Simulation summary

Within r2SCAN meta-GGA, SrLaO2 (P4/nmm) is found to have a density of 6.28 g/cm³, an energy above competing phases of 44 meV/atom, a cohesive energy of 5.85 eV/atom and a states at Fermi level of 0.19 per eV per atom.
Ga(NH2)Te (Cmc2_1) was studied in HSE06 with spin-orbit coupling, where its share of the conduction edge's spins on one axis in HSE06 equals 87 %, its spin splitting at the conduction edge in HSE06 equals 4 meV, its band gap with spin-orbit coupling in HSE06 equals 2.94 eV, its share of the valence edge's spins on one axis in HSE06 equals 100 %, its spin splitting at the valence edge in HSE06 equals 97 meV and its Rashba coefficient of the conduction edge in HSE06 equals 0.28 eV Å.
Within r2SCAN meta-GGA, Bi2SCl (R-3m) (temperature: 300, doping: 20) is found to have a conductivity mass with 10²⁰ electrons per cm³ at 300 K of 0.36 mₑ, a complexity factor with 10²⁰ electrons per cm³ at 300 K of 6.9, a conductivity mass with 10²⁰ holes per cm³ at 300 K of 0.27 mₑ, a complexity factor with 10²⁰ holes per cm³ at 300 K of 10.6 and a two-signed Seebeck coefficient at 300 K of 0 μV/K.
Within r2SCAN meta-GGA, CeFe4As12 (Im-3) is found to have a net moment of 0.00 μB/atom.
WCoB (Pnma) was studied in r2SCAN meta-GGA, where its share of sunlight that a flat surface absorbs equals 40 %, its plasmonic quality −ε1/ε2 at 633 nm equals 0.00, its reflectance at 633 nm equals 59 %, its contrast of the reflectance between polarisations at 633 nm equals 5 points and its ratio of the second-greatest to the greatest of the three principal plasma energies equals 0.75.
AuTeI (P2_1/c) was studied in r2SCAN+rVV10, where its mean electron mass equals 0.53 m_e.
Within r2SCAN+rVV10 with independent particles and HSE06's gap, InOF (indium oxyfluoride) (Fddd) is found to have an electronic permittivity by independent particles of 3.24, a Abbe number of 30.8, a spread of the onset of absorption between polarisations of 1.16 eV, a limiting solar efficiency of a film 500 nm thick of 1.7 % and an absorption coefficient at 589 nm of 0.00 per μm.
CaCl2 (calcium chloride) (I-42d) was studied in HSE06 hybrid DFT, where its energy of formation equals -2.38 eV/atom. In experiments on CaCl2 (Pnnm), the formation enthalpy is -795.1 kJ/mol (298 K, Kubaschewski thermochemical tables).
ThSbTe (P4/nmm) was studied in r2SCAN meta-GGA, where its resistivity at 300 K of a square wire 8 nm wide in r2SCAN equals 41.4 μΩ cm.
Within r2SCAN meta-GGA, ZrPd2Ge2 (I4/mmm) is found to have an energy of formation of -0.59 eV/atom.
Within r2SCAN+rVV10, from the Fermi surface, Lu2ZrSb2 (P4/nmm) is found to have a mean plasma frequency of 3.21 eV.
Within r2SCAN meta-GGA, Ca2La2Sb3 (I2_13) is found to have a volume of 32.2 Å³/atom.